We ran rigid-ion Morse (force field) on rutile SnO2 (space group P42/mnm) and found that its energy relative to the P1 phase is -617.7 meV atom⁻¹.
When Ni₃PtSi₂ (space group P6̄m2, #187) (at p = 4.5 GPa) is calculated with TM, the electronic density of states near the Fermi level (within about 0.2 eV) is 0.540 states/eV per atom.
We ran DFT (PBEsol) on sodium bismuth sulfide (space group R3m, #160) (ordered R3m structure with 55% unlike-atom pairs) and found that its heat of formation is -0.72 eV/atom.
We ran r2SCAN meta-GGA on MnFe4Co2Pt (space group I4/mmm) and found that its net magnetic moment μ is 2.43 μB per atom.
We ran optB88-vdW on Al₃NiRh₂ (space group P3̄m1, #164) and found that its electronic density of states near the Fermi level (within about 0.2 eV) is 0.604 states/eV per atom.
We ran SevenNet-0 (machine-learned potential) on chromium(III) telluride (space group R3̄, #148) and found that its mean atomic volume is 25.2 A^3/atom. In the lab, Cr2Te3 (P-31c) shows a volume of 24.27 Å³/atom (diffraction).
When CaHfNb2O8 (space group I-4m2) is calculated with SCAN+rVV10, the onset of the high-absorption region (α ≥ 10/μm) is 4.869 eV, the R at 589 nm is 13.29 %, the RI at 589 nm is 2.147, the extinction coefficient at 589 nm is 0.000, the RI at 193 nm is 2.448 and the extinction coefficient at 193 nm is 0.948.
We ran r2SCAN meta-GGA on ordered Hf₁.₅Zr₀.₅Ni₂GaSb (space group C2, #5) (uniaxially strained by -1.2% along [001]) and found that its E(ε) − E(0) is 1.907 meV atom⁻¹ and its uniaxial stress (tension positive) is -2.801 GPa.
We ran r2SCAN meta-GGA on B19 MoRh (space group Pmma) (+1% biaxial strain in the (100) plane) and found that its cell parameter a is 4.379 Å, its b-axis lattice constant is 2.765 Å, its unit-cell parameter c is 4.865 Å, its theoretical density is 11.21 g/cm^3, its ⟨d_NN⟩ is 2.697 Å and its smallest first-neighbour distance of molybdenum is 2.697 Å.
We ran DFT-LDA on FeNi₄Y (space group F4̄3m, #216) and found that its net magnetic moment μ is 0.74 μB per atom. Experiment gives FeNi4Y (alloy, P6/mmm) a saturation moment per atom of 0.6667 μB (4 K, magnetometry up to 21 kOe).
When ordered Fe₇Al₀.₅Ga₀.₅ (space group Cmmm, #65) is calculated with r2SCAN meta-GGA, the heat of formation is -0.06 eV/atom.
When carbon disulfide (space group Pbcn, #60) is calculated with r2SCAN+rVV10, the harmonic average of the effective mass of holes over crystal directions is 1.165 m_e.
We ran HSE06 hybrid DFT on PtS₄Sn (space group P4̄m2, #115) (uniaxially strained by +3% along [001]) and found that its calculated minimum direct energy gap is 2.474 eV, its E(ε) − E(0) is 4.063 meV atom⁻¹ and its uniaxial stress (tension positive) is 1.884 GPa.
We ran rev-vdW-DF2 on anorpiment (arsenic trisulfide) (at p = 2 GPa) and found that its harmonic average of the effective mass of holes over crystal directions is 1.061 m_e and its median energy of optical transitions is 4.217 eV.
We ran DFT (PBEsol) on NbO₇Pb₂Ta (space group Amm2, #38) and found that its heat of formation is -2.30 eV/atom.
We ran r2SCAN meta-GGA on chromium nitride (space group I4/mmm, #139) (uniaxially strained by -3% along [100]) and found that its calculated energy band gap is 0.00 eV.